Simulation summary

Zn2Fe3RhO8 (Cm) by r2SCAN+U → density 5.84 g/cm^3, E_hull (compound itself excluded from the hull) 25 meV atom⁻¹
Hg₃ZnF₄ (R3̄, no. 148) by r2SCAN+rVV10 → formation energy -1.5 eV per atom
BaPtAs₂ (Cmcm, no. 63) by DFT-r2SCAN → mean atomic volume 24 Å³ per atom
ThCu₂P₂ (P3̄m1, no. 164) by DFT-r2SCAN → mean atomic volume 18 Å³ per atom [experiment: volume = 18.18 Å³/atom (diffraction)]
(0 0 1) ThSi surface (Cmcm, no. 63) by r2SCAN+rVV10 → vacuum work function 3.0 eV
Ba₃SnS₅ (P4/ncc, no. 130) by r2SCAN+rVV10 → formation energy -1.9 eV per atom
BiMgAsIBr (R3m) by HSE06+D3 → calculated E_g 1.5 eV
CaAl₂As₂ (P6₃/mmc, no. 194) by HSEsol → formation energy -0.8 eV per atom
La3MnW5ReO24 (P1) by HSEsol → formation energy -2.5 eV per atom
MgZnO₂ (Cmmm, no. 65) by SCAN → mean atomic volume 12 Å³ per atom
schafarzikite-type ZnSb₂O₄ by a calculation of effective masses (r2SCAN on HSE06's structure, without spin-orbit coupling) → energy separation to the next band at the valence band maximum 0.00 eV
NaLiSr₄Co₁₆Al₁₂Si₄ (P4/mmm, no. 123) by DFT-r2SCAN → density 4.85 g/cm^3, E_hull (compound itself excluded from the hull) 31 meV atom⁻¹, cohesive energy of the solid 4.32 eV per atom, DOS at E_F 0.29 per eV per atom
(1 1 0) BaTiO₃ surface (C222₁, no. 20) by DFT-r2SCAN → valence band maximum below the vacuum level 4.4 eV
(0001) Sc₂CI₂ surface (P3̄c1, no. 165) by r2SCAN+rVV10 → surface energy σ 0.1 J/m2
CaO₂ (C2/c, no. 15) by DFT-r2SCAN → mean atomic volume 13 Å³ per atom
Ba₃Ga₂O₆ (I4/mmm, no. 139) by DFT-r2SCAN → magnetic moment per atom 0.0 Bohr magnetons per atom